PET-OMAD-S (machine-learned potential) predicts that AsCuSe₄ (I-4) has a volume of 24.8 Å³/atom.
TM predicts that N₄Ti₃V₂ (C2/m) (at 4 GPa) has a density of states within about 0.2 eV of the Fermi level of 0.275 states/eV per atom.
DFT (PBEsol) gives Ba2VO3 (C2/m) (on the lattice of Sr2VO3) a largest spin moment on one atom of 1.883 μB.
rev-vdW-DF2 predicts that Cl₂CrO₂ (P2₁) (at 1.5 GPa) has a volume of 18.8 Å³/atom.
DFT (PBEsol) gives Ag₃BiSe₄ (Pc) a density of states within about 0.4 eV of the Fermi level of 0.577 states/eV per atom and an energy relative to the I-42m order of 23.32 meV/atom.
hybrid DFT (HSE06) predicts that YAB (YAl3B4O12) (R32) (at 16 GPa) has a calculated band gap of 7.56 eV. Experimentally, YAl3B4O12 (R32) at ambient pressure has an optical gap of 7.5 eV (ultraviolet transmission cutoff).
DFT (r2SCAN) predicts that Zr2Ni3 (Cmce) has a density of 7.843 g/cm³, a mean distance to the nearest neighbour of 2.457 Å, a lattice constant a of 4.943 Å, a lattice constant b of 8.545 Å, a lattice constant c of 7.188 Å and a mean distance from the Zr site to its 15 nearest neighbours of 2.975 Å. In experiments on Zr2Ni3 (amorphous), the density is 7.81 g/cm³.
hybrid DFT (HSE06) gives KIrO2 (P-3m1) a density of 8.242 g/cm³, a mean distance to the nearest neighbour of 2.249 Å, a lattice constant a of 3.207 Å, a lattice constant c of 5.957 Å and a mean distance from the O site to its 3 nearest neighbours of 2.086 Å.
optB88-vdW predicts that Al₃GaNb₄Ru₄Ti₄ (P-43m) has a density of states within about 0.4 eV of the Fermi level of 0.999 states/eV per atom, a spin polarisation near the Fermi level of 33.43 % and a largest spin moment on one atom of 0.969 μB.
OFR2 predicts that Co₂Ge₂U (I4/mmm) (remark: doubtful: the run may have ended in a false, metastable or unconverged electronic or spin state) has a density of states within about 0.2 eV of the Fermi level of 0.879 states/eV per atom, a spin polarisation near the Fermi level of 10.25 % and a largest spin moment on one atom of 1.935 μB.
DFT (PBEsol) predicts that CrN₆Zr₅ (C2/m) (remark: not the ground state) has a bulk modulus of 263 GPa.
PBEsol+SOC gives Cu3Au-type Ni₃Pt (+2% (111) biaxial strain) a density of states within about 0.2 eV of the Fermi level of 1.695 states/eV per atom, a largest spin moment on one atom of 0.655 μB and a largest orbital moment on one atom, in size of 0.107 μB.